{"formula": "GaS", "sg": "R-3m", "experimental value": "GaS (3-layer polytype, R-3m): band gap 2.55 eV (film, room-temperature photoluminescence)", "xc": "rev-vdW-DF2", "calculated bandgap energy [eV]": 1.38}
{"formula": "1T-HfS2", "sg": "P-3m1, trigonal", "case": "uniaxially strained by +3.6% along [1-100]", "experimental value": "unstrained HfS2 (1T octahedral layered, P-3m1): band gap 1.96 eV", "xc": "M05", "calculated bandgap energy [eV]": 2.78}
{"formula": "hexagonal SiSn", "sg": "P-6m2, hexagonal", "case": "-0.8% (0001) biaxial strain", "xc": "HSE06", "calculated bandgap energy [eV]": 0.72}
{"formula": "Be3MgSeTe3", "sg": "R3m", "case": "-0.8% uniaxial strain along [0001]", "xc": "RS-DDH", "calculated bandgap energy [eV]": 2.48}
{"formula": "tetragonal Rb2SeCl4IBr", "sg": "I4mm, tetragonal", "case": "under +1.5% shear between [100] and [001]", "xc": "DD-r2SCANH", "calculated bandgap energy [eV]": 3.12}
{"formula": "Al3Ru2", "sg": "P-3m1", "case": "on the lattice of Al3Ni2", "xc": "PBEsol", "calculated bandgap energy [eV]": 0.00}
{"formula": "magnesite (MgCO3)", "sg": "R-3c, rhombohedral", "case": "P = 5 GPa", "xc": "LDA", "calculated bandgap energy [eV]": 5.07}
{"formula": "scheelite-type VScO4", "sg": "I4_1/a, tetragonal", "experimental value": "VScO4 (I41/amd): optical gap 3.49 eV (77 K, lowest band of the luminescence excitation spectrum)", "xc": "HSE06", "calculated bandgap energy [eV]": 3.92}